## Co4Pt [I4/m], (121) surface
BEEF-vdW, on RPBE's structures results
E<sub>ads</sub>(H) from BEEF-vdW: -0.34 eV
E<sub>ads</sub>(N) from BEEF-vdW: -0.08 eV
E<sub>ads</sub>(H) − E<sub>ads</sub>(N) (BEEF-vdW): -0.25 eV

## monoclinic Co<sub>3</sub>FeB<sub>4</sub> (012) [#6]
the study of adsorption in BEEF-vdW (on RPBE's structures) results
BEEF-vdW ensemble spread of the H* binding energy: 0.06 eV
BEEF-vdW ensemble standard deviation of the CO adsorption energy: 0.13 eV
BEEF-vdW ensemble spread of the difference between the H* and CO* binding energies: 0.13 eV

## MgTa2O6 [P42/mnm]
PBE0 results
cell volume per atom: 11 Å3/atom
observed: volume = 11.38 Å³/atom (diffraction)

## orthorhombic Mg<sub>3</sub>NF<sub>3</sub> [#47]
r2SCAN results
depth of the in-gap state of the self-trapped hole: 1.61 eV
stabilisation energy of the self-trapped hole relative to the delocalised hole: 0.68 eV

## tetragonal AlRu<sub>6</sub>Co [#123]
r2SCAN results
Wulff shape elongation: 1.01
ECS flatness: 1
average surface energy of the equilibrium crystal shape: 2.29 J m⁻²
energy of formation for a particle 5 nanometres in size: 0.290 eV/atom
particle sphericity from the Wulff construction: 0.92

## hexagonal GaPtLaH<sub>2</sub> [#194]
r2SCAN results
computed band gap E<sub>g</sub>: 0.0 eV

## Ra3Ta4O12 [Im-3m], (100) surface
r2SCAN results
non-dissociative CH<sub>4</sub> adsorption energy with the r2SCAN functional: -0.06 eV

## SnBaF6 [R-3, no. 148]
r2SCAN results
E<sub>form</sub>: -3.4 eV/atom

## GeAs2Se4 [R-3m], Be on As's site
a hydrogen-like model (on r²SCAN+rVV10's band mass) results
remark: a hydrogen-like estimate
acceptor ionization energy ΔE<sub>A</sub> from the valence band edge: 0.00 eV
deepest defect transition level, from the nearer of the VBM and CBM: 0.00 eV

## monoclinic Zn<sub>4</sub>Cd<sub>4</sub>Mg<sub>8</sub>OS<sub>15</sub> [#8]
r²SCANh results
E<sub>form</sub>: -1.3 eV/atom

## monoclinic CdAg<sub>4</sub>Si<sub>2</sub>S<sub>7</sub> (001) [#9]
r2SCAN results
γ<sub>surf</sub>: 0.4 J m⁻²

## trigonal FeAs<sub>2</sub>O<sub>6</sub> [#162]
HSE06 results
cell volume per atom: 10 Å3/atom